Simulation summary

CsCl-type CsBr [Pm-3m], (110) slab, 15.0 Å film; GGA-PBEsol; calculated bandgap: 4.0 eV; vs experiment: bulk CsBr (Pm-3m): band gap 7.3 eV
B₂NP [R3m], (11-20) slab, 7.2 Å film; HSE; calculated bandgap: 1.0 eV
GeBiSbTe₄ [R3m]; vdW-DF-C09; calculated bandgap: 0.5 eV; vs experiment: GeBiSbTe4 (trigonal, R-3m): band gap 0.2 eV
ordered GeSe₁.₅S₀.₅ [Cm]; B3LYP; calculated bandgap: 2.2 eV
RuS₂ [Pnnm]; HSE06@PBE; calculated bandgap: 1.6 eV; vs experiment: RuS2 (Pa-3): band gap 1.3 eV (single crystal, optical)
Ca₃Ag₃SbPAs [P-6]; GGA-PBEsol; calculated bandgap: 0.0 eV
AlZn₃ [P6₃/mmc]; GGA-PBEsol; calculated bandgap: 0.0 eV
GeO, sheet; DFT-LDA; calculated bandgap: 2.8 eV